DFT results

| crystal | space group | system | theory | remark | result | experiment |
|---|---|---|---|---|---|---|
| 1T-platinum diselenide | - | atomically thin sheet, 1-layer slab | DFT-LDA | - | EA 4.66 eV | - |
| MnPtSb | F-43m | (110) slab, 6.6 Å thick layer | CHGNet 0.3.0 (machine-learned potential) | - | surface energy 0.54 J/m2 | - |
| 1T'-tantalum ditelluride | - | neutral tellurium vacancy defect (VTe) (site 1 of 3), supercell size: 27 atoms, chemical potential limit: Te-rich | GGA-PBE | doubtful: it includes the strain energy of another functional's geometry | E_f 2.08 eV | - |
| CsKSe | F-43m | (110) slab, 8.5 Å thick layer | WC | - | EA 1.66 eV | - |
| Sn2PbS3 | P-3m1 | (10-10) surface, 3.6 Å film | GGA-PBE | - | surface energy 0.34 J/m2 | - |
| VAlO3 | R-3 | (0001) slab, 4.5 Å thick layer | r²SCAN | - | DOS within ~0.2 eV of E_F 0.864 states/eV per atom; degree of spin polarisation around E_F 100 %; largest local spin magnetic moment μ_spin 1.774 μ_B | - |
| Mg2Cd4Zn4TeS9 | R3m | far pair | r2SCAN+SOC | doubtful: it includes the strain energy of another functional's geometry | energy change ΔE on forming the pair from isolated defects -0.487 eV | - |
| Na2CoAlO4 | C2/m | neutral Co vacancy, 32-atom cell | revPBE | - | total spin magnetic moment of the cell 3 μ_B; largest local spin magnetic moment μ_spin 0.818 μ_B | - |
| fluorite-type cobalt disilicide | Fm-3m | silver dopant on a cobalt site (AgCo), sublattice concentration 1/8 | rev-vdW-DF2 | - | DOS within ~0.4 eV of E_F 0.280 states/eV per atom | - |
| Mn2ZrSnO6 | R3 | - | GGA-PBEsol | not the ground state | E_form -2.08 eV/atom | - |
| greenockite (cadmium sulfide) | - | (10-10) slab, 14.5 Å thick layer | GGA-PBE | - | surface energy 0.32 J/m2 | - |
| strontianite (strontium carbonate) | - | (001) slab, 12.7 Å thick layer | HSE | - | valence band maximum below the vacuum level 5.78 eV | - |
| SrHg | - | (110) film, about 8 Å thick | GGA-PBE | - | unit cell dimension a 4.005 Å; unit cell dimension b 5.664 Å; average nearest-neighbour interatomic distance 3.428 Å; thickness excluding van der Waals radii 5.704 Å | - |
| monoclinic tungsten diphosphide | - | (100) slab, 7.4 Å thick layer | RPBE | - | DOS within ~0.2 eV of E_F 0.506 states/eV per atom | - |
| 2H-niobium disulfide | - | atomically thin sheet, 4 layers thick | PBE+D3(BJ) | - | DOS within ~0.2 eV of E_F 0.852 states/eV per atom | - |
| Bi2Sb2S3Te3 | Cm | tin dopant on a bismuth site (SnBi) (next to 6 S), sublattice concentration 1/6 | r2SCAN0 | - | calculated largest gap near E_F 0.616 eV; calculated electronic gap between occupied and empty levels 0.000 eV | - |
| Nb2AsP | Imm2 | (010) surface, 5.1 Å film | GGA-PBE | - | surface energy 2.49 J/m2 | - |
| gallium(II) sulfide (GaS) | R-3m | atomically thin sheet, 3 layers thick | HSE06@PBE | - | calculated lowest direct band-gap energy E_dir 2.835 eV | GaS (3-layer polytype, R-3m): band gap = 2.55 eV (film, room-temperature photoluminescence) |
| Al2GaAs3 | Imm2 | (010) surface, 18.3 Å film | r²SCAN | - | average nearest-neighbour interatomic distance 2.445 Å; separation of the film's two opposite outermost atomic planes 16.52 Å; smallest interatomic separation 2.419 Å | - |
| diamond-cubic germanium | - | neutral hydrogen in an interstitial position (H_{i}), supercell size: 32 atoms | GGA-PBE | - | calculated electronic gap between occupied and empty levels 0.000 eV | - |
| Sc2Ni2Sn | P4/mbm | (100) slab, 10.5 Å thick layer | r²SCAN | - | work function φ 3.18 eV | - |
| α-HAlO2 | - | (110) slab, 4.1 Å thick layer | GGA-PBE | - | calculated lowest direct band-gap energy E_dir 3.961 eV | - |
| tantalum pentoxide (Ta2O5) | Cmmm | (010) slab, 19.5 Å thick layer | GGA-PBEsol | - | calculated E_gap 0.86 eV | bulk Ta2O5 (phase not stated): band gap = 4.0 eV (approximate) |
| IrMoO5 | Amm2 | neutral molybdenum vacancy defect (VMo), +1.2% biaxial strain in the (001) plane of the ordered structure, 28-atom supercell | LAK | - | DOS within ~0.4 eV of E_F 0.468 states/eV per atom | - |